Calculated properties

* TiTa3Mn8 (space group P3m1), neutral point defect V_Mn (site 4 of 4), 36-atom cell, from the pure elements: r²SCAN (remark: doubtful: the cell isn't fully relaxed) defect formation enthalpy ΔHf 2.12 eV
* Cs3CoH6 (space group Fm-3m): HSE06 formation energy -0.23 eV per atom
* ordered AlP0.5As0.5 (space group R-3m), point defect Sb_As, 25% Sb: LDA density of states N(E) averaged over approximately EF ± 0.4 eV 0.298 states/eV per atom
* CrIr2Rh (space group I4/mmm), (100) surface plane, 7.5 Å film: r²SCAN (remark: doubtful) E_vac − EF 5.11 eV
* ZrIr2Zn (space group Fm-3m), Au substituting for Ir, 1 in 16: GGA-PBEsol energy of substitution 1.03 eV
* SrSiV2O8 (space group P-3), neutral O vacancy (3-fold site), 36-atom cell: HSE06 (remark: doubtful: the result may have an error that comes from the set-up or the analysis) maximum local spin moment 0.741 μ_B
* AgAl (space group P4/nmm): r²SCAN lattice constant a 2.856 angstrom, unit cell dimension c 16.23 angstrom, density ρ 6.768 g cm⁻³, average nearest-neighbor distance 2.817 angstrom, shortest interatomic contact 2.798 angstrom
* LuLaO2 (space group R-3m), neutral O vacancy, 28-atom cell, from the pure elements: r²SCAN defect formation enthalpy ΔHf 6.70 eV
* NbRu3Co2Al4 (space group P4mm): r²SCAN density of states N(E) averaged over approximately EF ± 0.2 eV 0.486 states/eV per atom, GH 108.9 GPa, Hill-averaged Young's modulus 277.9 GPa, stiffness matrix element C11 334.3 GPa, stiffness matrix element C12 130.2 GPa, stiffness matrix element C13 142.6 GPa
* HfZrCN (space group I-4m2), neutral Hf-on-Zr antisite (next to 4 C and 2 N), 32-atom cell, from the pure elements: HSE06 (remark: doubtful: it includes the strain energy of another functional's geometry) defect formation enthalpy ΔHf -0.03 eV
* Hg3Zn5S5Se3 (space group P3m1), neutral Hg vacancy (site 3 of 3), 48-atom cell, from the pure elements: PET-OMat-S (machine-learned potential) defect formation enthalpy ΔHf 0.84 eV
* ordered Mg2Si0.25Sn0.75 (space group Pm-3m), (111) surface plane, 11.5 Å film: OFR2 conduction band minimum below the vacuum level 3.00 eV
* α-Sr2VO4 (space group I4/mmm): GGA-PBEsol V/N 12.9 Å³ per atom; vs measured: volume = 13.22 Å³/atom (diffraction)
* Mn5O8 (space group R-3m), Cl substituting for O (3-fold site), 1 in 16: MS-PBEl density of states N(E) averaged over approximately EF ± 0.4 eV 0.327 states/eV per atom, spin polarization near EF -41.38 %, total magnetic moment per cell 31.46 μ_B, maximum local spin moment 4.213 μ_B
* Sn2Ge2S3Se5 (space group Pm), sheet, 3 layers: LDA calculated min. direct gap 0.271 eV
* GaAlPSb (space group P-4m2), neutral P-on-Ga antisite, 32-atom cell: GGA-PBEsol (remark: doubtful) total magnetic moment per cell 0.215 μ_B, maximum local spin moment 0.029 μ_B
* Rh5AuIn4 (space group P4/mmm), neutral point defect V_In (14-fold site), 40-atom cell, from the pure elements: GGA-PBEsol defect formation enthalpy ΔHf 3.06 eV
* ScPdP (space group P31m), point defect Pt_Pd, 1 in 9: HSE06 (remark: doubtful: it includes the strain energy of another functional's geometry) energy of substitution 0.00 eV
* TiPdTe4 (space group P-3m1): SCAN+rVV10 density of states N(E) averaged over approximately EF ± 0.4 eV 0.582 states/eV per atom
* Rh2Pt3 (space group I4/mmm), (001) surface plane, 9.7 Å film: HSE06 calculated band gap 0.00 eV
* HgZn5S4Se2 (space group P1), neutral S vacancy (site 4 of 4), 24-atom cell, from the pure elements: HSE06 (remark: doubtful: it includes the strain energy of another functional's geometry) defect formation enthalpy ΔHf 2.08 eV
* AlSCl (space group P2_1/m), neutral point defect V_Al, 48-atom cell: LDA total magnetic moment per cell 1 μ_B, maximum local spin moment 0.497 μ_B
* ordered In0.25Al0.75N (space group Pm), neutral point defect V_N (site 4 of 8), 32-atom cell, from the pure elements: HSE06 (remark: doubtful: it includes the strain energy of another functional's geometry) defect formation enthalpy ΔHf 3.55 eV
* CsRb3Cd4O2Se4 (space group P1): HSE06 formation energy -1.08 eV per atom